How well do first-principles methods describe pyrochlore In2Ir2O7?

Lattice constant a. Calculations give 10.01 Å with DFT-PBEsol. In the lab it is 9.988 Å (295 K, powder X-ray diffraction).